Computed values

compound & space group & case & method & average volume per atom [Å3/atom] & lab value \\
\hline
CoNi3GeSi3 & R3 & +1.5% biaxial strain in the (0001) plane & SevenNet-l3i5 (machine-learned potential) & 11.9 & - \\
CoAl2SeO8 & Cmmm & - & PBEsol & 9.0 & - \\
ZrW$_2$CrC$_4$ & R3m, no. 160 & - & MACE-MPA-0 (machine-learned potential) & 10.4 & - \\
Ti$_2$Rh$_2$Co$_2$ZnAl & P-4m2, no. 115 & ordered, space group P-4m2, 100% unlike pairs & SevenNet-l3i5 (machine-learned potential) & 13.5 & - \\
Au2HgSnS2Te2 & Fmm2 & - & MACE-MPA-0 (machine-learned potential) & 29.7 & - \\
C$_{14}$H$_4$S$_{12}$ & P2$_1$, no. 4 & uniaxial [100] strain of -0.8% & PET-MAD-S 1.6+D3(BJ) (machine-learned potential) & 15.6 & unstrained C14H4S12 (P21): volume = 16.21 Å³/atom (210 K, diffraction) \\
TaW$_2$Mo$_3$ & I4/mmm, no. 139 & - & r2SCAN & 16.0 & - \\
ZrTaNi$_2$Ge$_4$ & P4mm, no. 99 & - & SevenNet-l3i5 (machine-learned potential) & 15.4 & - \\